Benchmark for C2H3CuN4 (P21/c)

### Volume
| source | value | notes |
|---|---|---|
| r2SCAN+rVV10 | 9.23 Å³/atom | calculated |
| experiment | 10.10 Å³/atom | 293 K, diffraction |